Calculated properties

| compound | space group | case | functional | remark | result | lab value |
|---|---|---|---|---|---|---|
| Fe3Te4 | R-3, rhombohedral | (10-11) face | RPBE | - | energy of oxygen adsorption with the revised Perdew–Burke–Ernzerhof (RPBE) functional 1.83 eV; energy of carbon adsorption with the revised Perdew–Burke–Ernzerhof (RPBE) functional 2.12 eV; ΔE_C* − ΔE_O* (RPBE) 0.30 eV | - |
| Pr2CaTe4 | I-42d, tetragonal | - | r2SCAN+rVV10 | - | bulk modulus K 50 GPa | - |
| CsMo3O9 | C2/m | - | r2SCAN | - | E_form -2.17 eV/atom | - |
| caesium chlorochromate | P21/c, monoclinic | - | r2SCAN | - | calculated density 3.26 g/cm3; decomposition energy ΔE_d (compound minus competing phases) 6 meV per atom; cohesive energy E_c 4.22 eV/atom | - |
| SnAl2O5 | Cmcm, orthorhombic | - | a calculation of effective masses (r2SCAN on HSE06's structure, without spin-orbit coupling) | - | electron density-of-states effective mass 0.41 mₑ; hole DOS mass 9.98 mₑ; average hole effective mass 2.76 mₑ; minimum CB to CB+1 separation ΔE_min around the CBM 1.38 eV; lightest principal electron mass 0.36 mₑ; effective electron mass m_n* in the direction of largest mass 0.49 mₑ | - |
| ordered TmGe0.75Si0.25 | Pmm2, orthorhombic | - | r2SCAN | 4f moments left out | net magnetization 0.00 μB per atom | - |
| NpEr2O6 | P42/mnm, tetragonal | U: 5, valence: 3 | r2SCAN+U, with Er³⁺ and U = 5 eV | with that U on Er alone | r2SCAN+U bandgap with 4f electrons treated as valence 2.76 eV | - |
| PrSi | Pnma | (101) surface | r2SCAN | - | specific surface energy 1.17 J/m² | - |
| TaBO4 | I41/amd | - | HSE06 | - | V/N 8.8 Å3/atom | volume = 8.82 Å³/atom (diffraction) |
| Cd2HgS3 | Cc, monoclinic | - | derived from HSE06, and from the study of doping limits (r2SCAN+rVV10, against HSE06's band edges) | - | Fermi energy range ΔE_F between the two doping limits 1.84 eV | - |
| Sc5TeSe5 | C2/m, monoclinic | (010) face | r2SCAN | - | work function φ 3.37 eV | - |
| ZnMgTeSe | R3m, rhombohedral | - | HSE06 | - | E_form -0.99 eV/atom | - |
| InGeSe3 | R-3, rhombohedral | (0001) face | r2SCAN+rVV10 | - | valence band maximum below the vacuum level 6.13 eV | - |
| TiCa6O8 | Fm-3m, cubic | - | DD-r2SCANH | - | minimum direct energy gap less the fundamental gap with the dielectric-dependent hybrid DD-r²SCANH 0.00 eV | - |
| V4PbO9 | P4/n, tetragonal | - | r2SCAN+U | - | net magnetization 0.00 μB per atom | - |
| Nb3Bi2S6 | P63/mcm, hexagonal | - | r2SCAN | - | net magnetization 0.00 μB per atom | - |
| Ag32N | Pm-3m, cubic | spin-paired calculation | r2SCAN | - | theoretical energy band gap 0.00 eV | - |
| strontium orthoplumbate | Pbam, orthorhombic | - | an optimally tuned hybrid (PBE-based) | - | optimally tuned α_SR 19.5 %; Wannier function spread (tuning orbital) 1.21 Å² | - |
| BaCu2O2 | I41/amd | - | the study of doping limits (r2SCAN, against HSE06's band edges) | - | n-type Fermi-level limit below E_C 0.955 eV | - |
| Ga2Cu2Tb | P4/nmm, tetragonal | - | r2SCAN | - | contribution of {001} to the surface area of the equilibrium crystal shape (ECS) 1.1 % | - |
| AlInZnO4 | R3m, rhombohedral | point defect V_{O}^0 | r2SCAN with the RPA's correction | - | V_O formation energy (RPA-corrected) 4.83 eV | - |
| Cd6FeO8 | I4/mmm | - | r2SCAN | the magnetic order is undecided | maximum magnetic moment on an individual atom 3.16 μB; net magnetization 0.00 T; energy advantage of parallel spin alignment over the best alternative arrangement 0.0 meV per magnetic atom | - |
| B2 CaCd | Pm-3m | - | r2SCAN | - | bulk modulus K 35 GPa | - |
| PrBi7Ti6O24 | P1 | - | r2SCAN | - | bulk modulus K 89 GPa | - |